First-principles data

Compound; Symmetry; System; Method; Remark; Result; experiment
AlAg; #227; -; r2SCAN+D4; -; volume 16.3 Å³/atom; AlAg (R-3m): volume = 17.18 Å³/atom (diffraction)
SnIn₂Rh₂; #127; -; r2SCAN+SOC; -; density of states within about 0.2 eV of the Fermi level 0.434 states/eV per atom; -
fcc Ni; -; substitutional Hf (HfNi), site fraction 1/27; OFR2; doubtful; net spin moment of the cell 13.94 μB; -
SnReW; #139; -; r2SCAN+rVV10; -; volume 18.0 Å³/atom; -
Ca₃SeC₃; #187; -; HSE06; -; median energy of the optical transitions 6.318 eV; -
ilmenite NiTiO3; R-3; Hf substituting for Ti, 1 in 8; r2SCAN+rVV10; "not the ground state; doubtful: it includes the strain energy of another functional's geometry"; substitution energy -0.59 eV; -
Sn₃Te₄; #166; As-for-Sn substitution (AsSn) (site 2 of 2), site fraction 1/12; rVV10; -; density of states within about 0.4 eV of the Fermi level 0.534 states/eV per atom; -
SrPdMnGe2; I-4m2; (100) surface, 8.5 Å film; PBEsol; -; "mean distance to the nearest neighbour 2.591 Å; distance between the film's outermost nuclei 6.629 Å; shortest distance between two atoms 2.419 Å"; -
PdNiCuSn; Pmmm; Ag substituting for Pd, 25% Ag; r2SCAN+rVV10; -; density of states within about 0.4 eV of the Fermi level 0.432 states/eV per atom; -
Al4PAs3; Pmn21; -; DD-RSH-CAM; -; "theoretical widest gap near the Fermi level 2.174 eV; theoretical gap between filled and empty levels 2.174 eV"; -
GeSiO₄(001) surface; #14; 4.7 Å slab; rigid-ion Morse (force field); -; surface energy 1.69 J/m2; -
AgHf₆Sb₂; #189; -; SevenNet-l3i5 (machine-learned potential); -; "elastic constant C44 51.10 GPa; Poisson's ratio (Hill average) 0.395; longitudinal speed of sound in a polycrystal 3.540 km/s; transverse speed of sound in a polycrystal 1.474 km/s; elastic Debye temperature 177.8 K"; -
Sc₅Sb₄S(110) surface; #139; 11.4 Å slab; LDA; doubtful: it includes the strain energy of another functional's geometry; surface energy 0.64 J/m2; -
IrMo; #123; -; r2SCAN; -; "lattice constant a 2.753 Å; lattice constant c 3.894 Å; density 16.21 g/cm³; mean distance to the nearest neighbour 2.753 Å; shortest distance between two atoms 2.753 Å"; -
Pt₃Rb₂Se₄; #69; -; optB88-vdW; doubtful: it includes the strain energy of another functional's geometry; formation energy -0.66 eV/atom; -
GaInSe₂; #25; -; DSH; -; "theoretical widest gap near the Fermi level 1.818 eV; theoretical gap between filled and empty levels 1.818 eV"; -
CdCu₂SiS₃Se; #8; -; HSE06; -; "theoretical widest gap near the Fermi level 2.094 eV; theoretical gap between filled and empty levels 2.094 eV"; -
Ga₃Zn₂Ca; #191; Au-for-Zn substitution (AuZn), site fraction 1/12; PBEsol; -; density of states within about 0.4 eV of the Fermi level 0.341 states/eV per atom; -
PtYbSb; #216; -; r2SCAN; -; lattice constant a 6.572 Å; a = 6.47 Å (half-Heusler MgAgAs type, X-ray diffraction)
Cd₂BaLi₂Ge₂(101̄1) surface; #166; 11.7 Å slab; r2SCAN; -; density of states within about 0.2 eV of the Fermi level 0.186 states/eV per atom; -
Mn2B; I4/mcm; Mo substituting for Mn, 1 in 16; PBEsol; -; "density of states within about 0.4 eV of the Fermi level 0.951 states/eV per atom; spin polarisation near the Fermi level -0.25 %; net spin moment of the cell 0.311 μB"; -
Ni₂WTiSi₂; #11; -; optB86b-vdW; doubtful: it includes the strain energy of another functional's geometry; formation energy -0.61 eV/atom; -
InNa₅O₄(010) surface; #59; 7.6 Å slab; HISS; -; ionization potential 4.86 eV; -
Pt4SSe5Te2; P3m1; -; r2SCAN+D3(BJ); -; "lattice constant a 3.799 Å; lattice constant c 20.41 Å"; -